an optimally tuned hybrid with spin-orbit coupling predicts that Cs₃Bi₂I₆Cl₃ (P3̄m1) (structure relaxed with r2SCAN+rVV10) has a computed smallest direct band-gap energy E_g,dir of 2.83 eV. When it is measured, the optical gap is 2.07 eV.

revPBE+D3 predicts that BaSnS₂ (P2₁/c) has a formation energy from the elements of -1.41 eV atom⁻¹.

PBEsol gives cubic Laves phase CeAl₂ an incompressibility of 78 GPa. In experiments on CeAl2 (Fd-3m), the bulk modulus is 62 GPa (C15 Laves, powder, 298 K, Murnaghan fit below 15 GPa, helium medium, high-pressure XRD).

BEEF-vdW gives NaB3O5 (P21/c) a cell parameter a of 9.143 Å, a b of 11.154 Å, a lattice parameter c of 12.194 Å and an angle between the a and c axes of 90.78 degrees.

optB88-vdW gives perovskite NaMgF₃ (Pnma) a volume of 11.4 Å3/atom. Experiment gives it a volume of 11.18 Å³/atom (293 K, diffraction).

LDA gives tetragonal BaO2 (I4/mmm) a volume of 15.4 Å3/atom. When it is measured, the volume is 16.52 Å³/atom (diffraction).

revPBE+D3 predicts that thortveitite-type Mn₂P₂O₇ (remark: D3 may have made this false) has a static dielectric constant ε_0 of 11.8. Experiment gives it a static permittivity of 7.34 (powder, microwave dielectric measurement).

an optimally tuned hybrid with spin-orbit coupling predicts that scheelite CaWO₄ (r2SCAN-optimized structure) has a computed smallest direct band-gap energy E_g,dir of 6.57 eV.